Simulation summary

tetragonal GeO8SiZr2 [I-4, tetragonal] by PBE0@PBE → theoretical E_g 6.95 eV
monoclinic silver copper oxide (Ag3Cu5O4) [Cm, monoclinic], (001) biaxial strain, ε = -1.5% by DFT (PBEsol) → E_strained − E_unstrained 0.808 meV/atom, average in-plane stress (tensile positive) -0.535 GPa
orthorhombic strontium zirconium oxide (SrZrO3) [Cmcm, orthorhombic] by rigid-ion Morse (force field) → mean atomic volume 14.1 Å^3/atom; vs observed: SrZrO3 (Pnma): volume = 13.79 Å³/atom (diffraction)
tetragonal CNNb2 [P4/mmm, tetragonal], (001) biaxial strain, ε = -0.5% by DFT (PBEsol) → electronic density of states near the Fermi level (within about 0.2 eV) 0.425 states/eV per atom, average band velocity magnitude at E_F 7.951 10⁵ m/s, E_strained − E_unstrained 1.397 meV/atom, average in-plane stress (tensile positive) -3.885 GPa
monoclinic Al2AsBN4 [Cm, monoclinic], 6 GPa by DFT (LDA) → theoretical E_g 0.68 eV
trigonal NiAlCo intermetallic [P3m1, trigonal] by SevenNet-0 (machine-learned potential) → enthalpy of formation -0.18 eV/atom
orthorhombic copper iron tin sulfide (Cu2FeSnS4) [Fmm2, orthorhombic], +1.12% shear, axes [010] and [100] by DFT (PBEsol) → magnetic moment 0.00 μB per atom
K3Cl2Br [P-3m1] by DFT (PBEsol) → hole effective mass (harmonic mean over directions) 1.221 m0
rhombohedral titanium zirconium molybdenum carbide (Ti2Zr2MoC5) [R3m, rhombohedral], +3% equibiaxial strain in (0001), other strain components zero by MACE-MPA-0 (machine-learned potential) → E_strained − E_unstrained 35.92 meV/atom, average in-plane stress (tensile positive) 16.04 GPa
rhombohedral lanthanum bismuth aluminum oxide (LaBiAl2O6) [R32, rhombohedral], (0001) biaxial strain, ε = -4.5% by DFT (PBE) → mean atomic volume 10.4 Å^3/atom
NaLi2Sb [Fm-3m] by DFT (r2SCAN) → mean atomic volume 19.8 Å^3/atom
monoclinic Ge2P4Si [P21/m, monoclinic] by PET-OMAD-S (machine-learned potential) → mean atomic volume 22.2 Å^3/atom
trigonal gallium oxide (Ga2O3) [P-3m1, trigonal] by HSE06@PBE → theoretical direct gap E_g,dir 3.973 eV; vs observed: Ga2O3 (β, C2/m): smallest direct gap = 4.9 eV (ARPES)
copper bromide (CuBr), sheet, same cell size and shape as CuI by SCAN → electron affinity χ 3.59 eV
GeTe, sheet, -3% biaxial strain in its plane by RPBE → theoretical E_g 0.52 eV
Zn3SeTe2 [C222] by AM05 (remark: doubtful: it includes the strain energy of another functional's geometry) → enthalpy of formation -0.48 eV/atom